DFT results

hybrid DFT (HSE06) predicts that Al₅CuS₈ thiospinel has a theoretical minimum direct energy gap of 2.50 eV.
hybrid DFT (HSE06) predicts that Be₃Ag₄Li₂Ge₃S₁₂ (Pc, no. 7) has a theoretical minimum direct energy gap of 3.14 eV, a bandgap calculated with spin–orbit coupling (SOC) of 3.13 eV, a density ρ of 3.81 g cm⁻³ and an energy relative to competing phases of 4 meV per atom.
r2SCAN+rVV10 predicts that marcasite-type RuSb₂ (Pnnm, no. 58) has a theoretical minimum direct energy gap of 0.60 eV. In experiments on it, the smallest direct gap is 0.79 eV (orthorhombic marcasite-type, single crystal, along c, infrared reflectivity).
hybrid DFT (HSE06) predicts that TeO₃ (Im-3, no. 204) has a theoretical minimum direct energy gap of 2.92 eV and a bandgap calculated with spin–orbit coupling (SOC) of 2.86 eV. In experiments on TeO3 (VF3-type rhombohedral (phase I, beta-TeO3), R-3c), the band gap is 3.25 eV (powder).
hybrid DFT (HSE06) gives Rb2CaSnO4 (I-4) a theoretical minimum direct energy gap of 4.28 eV, a density ρ of 3.93 g cm⁻³ and an energy relative to competing phases of 36 meV per atom.
hybrid DFT (HSE06) gives Ca3SbBO3 (P63/mmc) a theoretical minimum direct energy gap of 3.22 eV and a bandgap calculated with spin–orbit coupling (SOC) of 2.72 eV.
hybrid DFT (HSE06) predicts that Y2Se3 (Fddd) has a theoretical minimum direct energy gap of 2.19 eV.
hybrid DFT (HSE06) predicts that PaLaO₄ (I4₁/amd, no. 141) has a theoretical minimum direct energy gap of 4.65 eV and a density ρ of 8.68 g cm⁻³.